Simulation summary

* YCuGa5 in No. 123: LAK (remark: doubtful: it includes the strain energy of another functional's geometry) ΔEf -0.30 eV per atom
* TaNb3As2P2 in No. 8, biaxial ε∥ = -2.4%, (001) plane: r2SCAN d_max from Nb to its first coordination shell 2.640 Å, out-of-plane strain ε⊥ for the (001) orientation 2.152 %
* Hf2ZrWN4 in P3m1: mBEEF DOS near EF (about ±0.2 eV) 0.323 states/eV per atom
* SeS2 in C2, +1.5% uniaxial strain along [010], other dimensions held: r2SCAN+D3(BJ) calculated bandgap energy 1.75 eV
* BiVO4 in No. 88, in the InVO4 lattice: MACE-MPA-0 (machine-learned potential) (remark: without LO-TO splitting) highest phonon wavenumber at q = 0 (without LO–TO splitting) 861 cm-1; vs experiment: unstrained BiVO4 (monoclinic scheelite (clinobisvanite), C2/c): highest zone-centre phonon 826 cm⁻¹ (powder, Raman spectroscopy)
* Rb2SeCl4IBr in No. 107, +2.4% biaxial strain in (110), no Poisson relaxation: r2SCANh calculated bandgap energy 2.55 eV
* Pb2ZnSSe2 in Imm2: AM05 Debye temperature from elastic wave velocities 168.1 K
* WRh2Cu in No. 139: r2SCAN (remark: without LO-TO splitting) highest phonon wavenumber at q = 0 (without LO–TO splitting) 236 cm-1
* NbRu3RhAl3 in Amm2: PBEsol B0 232 GPa
* Ti2Zr4B3C in No. 5, in the Hf2Zr4B3C lattice: WC DOS near EF (about ±0.2 eV) 0.669 states/eV per atom
* Cd3ZnO4 in No. 215, biaxial ε∥ = -0.5%, (110) plane: r2SCAN lowest zone-center optical phonon frequency (negative if imaginary) 73.70 cm-1
* AlN in P42/mnm, -1% biaxial strain in the (110) plane: HSE06 calculated bandgap energy 5.34 eV; vs experiment: unstrained AlN (wurtzite, P63mc): band gap 6.2 eV (300 K, direct)
* Pb4SSe2Te in No. 160, +3% biaxial strain in (11-20), no Poisson relaxation: GFN1-xTB (tight binding) lowest zone-center optical phonon frequency (negative if imaginary) 27.36 cm-1
* Ta2Ge in No. 140: PBEsol (remark: without LO-TO splitting) highest phonon wavenumber at q = 0 (without LO–TO splitting) 304 cm-1
* CoMo3 in No. 71, -0.5% axial strain in the [001] direction: PBEsol (remark: without LO-TO splitting) highest phonon wavenumber at q = 0 (without LO–TO splitting) 272 cm-1
* TaVPd10 in No. 12, in the HfTaPd10 lattice: HSE06 total magnetic moment per atom 0.17 Bohr magnetons per atom
* CsRb4Cl5 in No. 71: r2SCAN average volume per atom 37.6 Å^3/atom
* BaY2S3 in No. 164: HSE06 DOS near EF (about ±0.2 eV) 0.324 states/eV per atom
* TiNiSi in No. 186: AM05 (remark: doubtful: it includes the strain energy of another functional's geometry) ΔEf -0.88 eV per atom
* NbMo2Si6 in No. 21, biaxial ε∥ = +1%, (001) plane: PBEsol (remark: without LO-TO splitting) highest phonon wavenumber at q = 0 (without LO–TO splitting) 423 cm-1
* GePb2Si2C4Sn in No. 1: PBEsol average volume per atom 16.0 Å^3/atom
* HfV2Al4 in No. 139, in the HfV2Ga4 lattice: HSE03+SOC calculated bandgap energy 0.00 eV
* RbTlSn2Cl6 in No. 146: HSE06 ΔEf -1.29 eV per atom
* ScNi in No. 221: PBEsol+SOC DOS near EF (about ±0.2 eV) 0.670 states/eV per atom, Fermi velocity averaged over the Fermi surface 5.834 10⁵ m/s